First-principles data

Compound; Space group; System; Method; Remark; Result; measured
Hf3S3Se2Te; -; 2D sheet; r2SCAN; -; valence band maximum below the vacuum level 5.3 eV; -
Sr2SnO4; P4_2/ncm; As_O (site 3 of 3), 1 in every 16 substituted; MACE-MPA-0 (machine-learned potential); -; substitution energy E_sub 5.5 eV; -
thenardite-type Cd2SiO4(001) slab; -; film thickness 8.9 Å; r2SCAN+D3(BJ)-ATM; -; conduction band minimum below the vacuum level 5.1 eV; -
BaCu(11-20) slab; R-3m; film thickness 6.6 Å; PBEsol; -; workfunction 2.6 eV; BaCu (P63/mmc): work function = 2.5 eV
Cd4Te3Se; Cm; -; WC; doubtful: it includes the strain energy of another functional's geometry; formation energy per atom -0.4 eV/atom; -
Ti6Sn2O; Fm-3m; neutral O vacancy, 36-atom cell, from the pure elements; LDA; doubtful: it includes the strain energy of another functional's geometry; defect formation energy 6.0 eV; -
BiSb2GaSe6; -; Cd_Ga in a sheet, 1 in every 4 substituted; LDA; doubtful; "total spin moment ms of the cell 0.361 Bohr magnetons; largest local magnetic moment (spin contribution) 0.046 Bohr magnetons"; -
Rh4Pt; I4/m; (110) surface, 8.5 Å film; PBEsol; -; density of electronic states g(E) within roughly 0.2 eV on either side of the Fermi level 1.630 states/eV per atom; -
PbOsO3; I41/amd; neutral Os interstitial, 40-atom cell; r2SCAN; -; density of electronic states g(E) within roughly 0.4 eV on either side of the Fermi level 0.517 states/eV per atom; -
PuRu; Pm-3m; (110) surface, 11.7 Å film; PBEsol; doubtful; "average nearest-neighbor distance ⟨dNN⟩ 2.772 Å; geometric slab thickness excluding atomic radii 9.629 Å; shortest interatomic distance 2.612 Å"; -
La2ZnPtO6; R-3; (11-20) surface, 11.4 Å film; HSE06; -; calculated lowest direct bandgap 2.214 eV; -
WMoSe3Te; P-6m2; neutral Te_W, 48-site supercell; HSE06; doubtful: a hybrid seldom loses a moment, so this one has probably kept a false state from its start; "calculated energy gap between occupied and unoccupied states 0.119 eV; total spin moment ms of the cell 0.000 Bohr magnetons; largest local magnetic moment (spin contribution) 0.005 Bohr magnetons"; -
TiTaW4(100) slab; Cmmm; film thickness 4.5 Å; r2SCAN; -; calculated bandgap energy 0.0 eV; -
wurtzite BeSe; -; -; MS2; -; cell volume per atom 17 Å³/atom; -
Ba2ZnIn; -; (110) slab, ca. 14 Å thick, outermost barium exchanged for strontium; PBEsol; -; density of electronic states g(E) within roughly 0.2 eV on either side of the Fermi level 0.852 states/eV per atom; -
RbUAuSe3; Cmcm; -; PBEsol; -; "density of electronic states g(E) within roughly 0.4 eV on either side of the Fermi level 1.017 states/eV per atom; spin polarisation in the vicinity of the Fermi level 99.15 %; largest local magnetic moment (spin contribution) 1.918 Bohr magnetons"; -
Y3Pt2AuZn3; -; (10-10) slab, ca. 13 Å thick, outermost yttrium exchanged for lanthanum; HSE06; -; density of electronic states g(E) within roughly 0.2 eV on either side of the Fermi level 0.571 states/eV per atom; -
Y3CTe(110) slab; Cmcm; film thickness 14.6 Å; r2SCAN; -; workfunction 3.0 eV; -
Ba2NH(11-20) slab; P-3m1; film thickness 9.6 Å; PET-OMAD-S (machine-learned potential); -; surface energy σ 0.5 J m-2; -
Sc2Se3; P21/m; (010) surface, 13.3 Å film; LDA; doubtful: it includes the strain energy of another functional's geometry; surface energy σ 0.8 J m-2; -
MgCuSb; Cmc2_1; neutral Li_i, 24-site supercell; vdW-DF3-opt1; -; density of electronic states g(E) within roughly 0.4 eV on either side of the Fermi level 0.213 states/eV per atom; -
CsCl-type NiAl; -; -; TM; -; density of electronic states g(E) within roughly 0.4 eV on either side of the Fermi level 0.458 states/eV per atom; -
Sc2In2S(11-20) slab; R-3m; film thickness 5.2 Å; EV93; -; density of electronic states g(E) within roughly 0.2 eV on either side of the Fermi level 0.868 states/eV per atom; -
Zn3GaO4; I-42m; Co_Ga, 1 in every 4 substituted; HSE06; -; substitution energy E_sub -0.9 eV; -